Crystal  Symmetry  System  Functional  Remark  Result  experimental value
Hf9Ta2NbO3  P-3m1  -2.25% [0001] uniaxial strain, lateral dimensions fixed  PET-OMat-S (machine-learned potential)  -  strain energy per atom 8.026 meV per atom; longitudinal stress in uniaxial tension (+) or compression (−) -6.579 GPa  -
C24H56BiI9N4  P-1  -  DFT-PBEsol  doubtful: the cell isn't fully relaxed  V/N 12.5 Å3/atom  volume = 12.49 Å³/atom (290 K, diffraction)